{"compound": "TiHfSi2", "space_group": "#26", "system": "-2% uniaxial deformation along [010]", "method": "DFT (PBEsol)", "first-shell Ti bond distance (max.) [Å]": 2.779, "average Poisson strain [%]": 0.494}
{"compound": "NbMo3N4", "space_group": "P-6m2", "system": "P-6m2 order with 6% unlike pairs", "method": "DFT (PBEsol)", "remark": "doubtful: it includes the strain energy of another functional's geometry", "formation energy [eV/atom]": -0.79}
{"compound": "ZnMnCl2Br2", "space_group": "#12", "method": "DFT (PBE)", "magnetic moment per atom [μB/atom]": 0.83}
{"compound": "Sr2H3NO6", "space_group": "P-62m", "method": "DFT-LDA", "remark": "doubtful", "direction-averaged hole mass m_h (harmonic mean) [m_e]": 4.011}
{"compound": "Co2LaBO6", "space_group": "#155", "method": "DFT (PBE)", "density of states N(E) averaged over approximately E_F ± 0.2 eV [states/eV per atom]": 0.774, "spin polarisation near the Fermi level [%]": -68.22, "largest on-site spin moment [μ_B]": 1.975}
{"compound": "cinnabar mercury telluride", "method": "HSE06 hybrid DFT", "computed band gap [eV]": 0.74, "lab value": "HgTe (F-43m): band gap = 0 eV (a semimetal, at an unstated temperature)"}
{"compound": "2H-SiC", "space_group": "P63mc", "system": "+2.4% biaxial strain in the (10-10) plane", "method": "AM05", "remark": "without LO-TO splitting", "highest phonon wavenumber at q = 0 (without LO–TO splitting) [cm⁻¹]": 793, "lab value": "unstrained SiC (3-layer polytype, F-43m): highest zone-centre phonon = 795 cm⁻¹ (Raman)"}
{"compound": "Zn5CdS3Se3", "space_group": "#8", "system": "ε_biax = -1.5% in the (100) plane", "method": "PET-OMat-S (machine-learned potential)", "strain energy per atom [meV/atom]": 3.767, "average in-plane stress (σ_xx + σ_yy)/2 (tensile > 0) [GPa]": -1.804}
{"compound": "Ba2ZnWO6", "space_group": "Fm-3m", "system": "-1.2% uniaxial strain along [110]", "method": "WC", "volume [Å^3/atom]": 13.3, "lab value": "unstrained Ba2ZnWO6 (Fm-3m): volume = 13.37 Å³/atom (diffraction)"}
{"compound": "alpha-lead(II) oxide", "method": "DFT-LDA", "direction-averaged hole mass m_h (harmonic mean) [m_e]": 2.690}
{"compound": "LaNbO4", "space_group": "P-4m2", "system": "on the lattice of YNbO4", "method": "HSE06+D3(BJ)", "computed band gap [eV]": 2.52, "lab value": "unstrained LaNbO4 (monoclinic fergusonite, C2/c): band gap = 4.35 eV (powder, UV-vis diffuse reflectance)"}
{"compound": "SnSi2O6", "space_group": "#5", "system": "same cell size and shape as GeSi2O6", "method": "DFT (PBEsol)", "average nearest-neighbor distance [Å]": 1.655, "mean Sn-site bond distance (CN = 4) [Å]": 1.935}
{"compound": "NiLi2O2F", "space_group": "#12", "method": "PBE+U", "unit cell dimension a [Å]": 5.126, "b-axis length [Å]": 2.813, "lattice parameter c [Å]": 14.21, "conventional-cell β [deg]": 92.10}
{"compound": "PtRuMn2As2", "space_group": "#31", "method": "MACE-MPA-0 (machine-learned potential)", "bulk modulus B [GPa]": 129}
{"compound": "tin monosulfide (SnS)", "system": "nanosheet", "method": "r2SCAN meta-GGA", "remark": "doubtful: it relaxed to a cell whose proportions differ from the given one's by over 8%", "electron affinity χ [eV]": 3.09}
{"compound": "GaTe", "system": "sheet, +2% biaxial strain in its plane", "method": "DFT-LDA", "electron affinity χ [eV]": 4.21}
{"compound": "beta-H2CdO2", "method": "vdW-DF-C09", "bulk modulus B [GPa]": 62, "lab value": "bulk modulus = 37.6 GPa (powder, 300 K, X-ray diffraction in a diamond anvil cell)"}
{"compound": "VTaP2", "space_group": "#5", "system": "ε_biax = +0.5% in the (001) plane", "method": "r2SCAN meta-GGA", "first-shell Ta bond distance (max.) [Å]": 2.546, "strain along the (001) plane normal [%]": -0.217}
{"compound": "TiCr2Ge6", "space_group": "C222", "system": "-4.5% biaxial strain in the (001) plane", "method": "r2SCAN meta-GGA", "remark": "doubtful", "volume [Å^3/atom]": 14.0}
{"compound": "Hg2ZnTe3", "space_group": "C2", "system": "+1% uniaxial strain along [001], other dimensions held", "method": "DFT (PBEsol)", "strain energy per atom [meV/atom]": 0.521, "uniaxial stress (+ tensile, − compressive) [GPa]": 0.621}
{"compound": "GaIn3O6", "space_group": "#146", "method": "SevenNet-l3i5 (machine-learned potential)", "volume [Å^3/atom]": 12.4}
{"compound": "Ge5SiN8", "space_group": "#166", "method": "MACE-MPA-0 (machine-learned potential)", "minimum optical phonon frequency ω_min at the Γ point (imaginary modes negative) [cm⁻¹]": 158.2}
{"compound": "SnIn4Ag3", "space_group": "#6", "method": "DFT (PBE)", "density of states N(E) averaged over approximately E_F ± 0.2 eV [states/eV per atom]": 0.371}
{"compound": "Ta2AuLiO6", "space_group": "#146", "system": "same cell size and shape as LiAgTa2O6", "method": "HSE03", "computed direct gap E_g,dir [eV]": 2.815}
{"compound": "HgCs2O2", "space_group": "#139", "system": "ε_biax = +2% in the (001) plane", "method": "DFT (PBE)", "strain energy per atom [meV/atom]": 1.427, "average in-plane stress (σ_xx + σ_yy)/2 (tensile > 0) [GPa]": 0.467}
{"compound": "Ba2LaRuO6", "space_group": "R-3", "system": "at 2.5 GPa", "method": "WC", "largest on-site spin moment [μ_B]": 1.521, "lab value": "Ba2LaRuO6 (P-1) at ambient pressure: ordered moment = 1.96 μB (powder, for Ru, neutron diffraction)"}
{"compound": "NiPtFe2", "space_group": "#25", "system": "ε_biax = -1% in the (010) plane", "method": "DFT (PBEsol)", "magnetic moment per atom [μB/atom]": 1.54}
{"compound": "GaIn3TeSe3", "space_group": "#156", "system": "+2% uniaxial deformation along [0001]", "method": "r2SCAN meta-GGA", "electron effective mass [m_e]": 0.12}
{"compound": "Au", "space_group": "Fm-3m", "method": "EAM (force field)", "volume [Å^3/atom]": 17.0, "lab value": "volume = 16.88 Å³/atom (293 K, diffraction)"}
{"compound": "SnPtS3Se", "space_group": "#156", "system": "same cell size and shape as TaSnS3Se", "method": "PBE+D3(BJ)", "average nearest-neighbor distance [Å]": 2.489, "mean Pt-site bond distance (CN = 6) [Å]": 2.390}
{"compound": "ZnFe5O8", "space_group": "#216", "system": "+1.2% uniaxial deformation along [110]", "method": "DFT (PBE)", "spin polarisation near the Fermi level [%]": -41.91, "largest on-site spin moment [μ_B]": 3.820, "strain energy per atom [meV/atom]": 0.720, "uniaxial stress (+ tensile, − compressive) [GPa]": 1.915}
{"compound": "L21 InCu2Mn", "method": "DFT (PBE)", "bulk modulus B [GPa]": 103}